DFT results

formula	symmetry	theory	bulk modulus [GPa]	experiment
Ba2 Br2 Te1	P-3m1	r2SCAN+rVV10	30	-
barium titanium sulfide (Ba<sub>2</sub>TiS<sub>4</sub>)	Pnma	r2SCAN+rVV10	39	-
intermetallic Pd<sub>3</sub>Zn<sub>4</sub>	R-3	r2SCAN meta-GGA	147	-
zircon-type PrVO<sub>4</sub>	-	r2SCAN+rVV10	129	-
strontium rhodium antimonide (Sr<sub>2</sub>Rh<sub>3</sub>Sb)	R-3m	r2SCAN meta-GGA	104	-
intermetallic Hf<sub>2</sub>NbIn	Cmcm	r2SCAN+rVV10	126	-
Ag3Cu3P2S8	P1	r2SCAN+rVV10	76	-
barium titanium oxide (BaTi<sub>2</sub>O<sub>5</sub>)	C2	r2SCAN+rVV10	137	-
intermetallic V<sub>6</sub>MoMn	R-3m	r2SCAN meta-GGA	151	-
K2 Na3 P3 Si1	Pnma	r2SCAN meta-GGA	26	-
yttrium copper silicide (YCu<sub>2</sub>Si<sub>2</sub>)	I4/mmm	r2SCAN+rVV10	128	-
NdScSi	I4/mmm	r2SCAN+rVV10	74	-
Hf1 Si1 Te1	P4/nmm	r2SCAN+rVV10	54	-
rhombohedral Sb2Te3	R-3m	r2SCAN+rVV10	31	bulk modulus = 36.1 GPa (alpha, rhombohedral, powder, equation of state from earlier experiments)
neodymium thulium oxide (Nd<sub>3</sub>TmO<sub>6</sub>)	R-3	r2SCAN meta-GGA	140	-
intermetallic Ni<sub>3</sub>PtGa<sub>4</sub>	R3	r2SCAN meta-GGA	169	-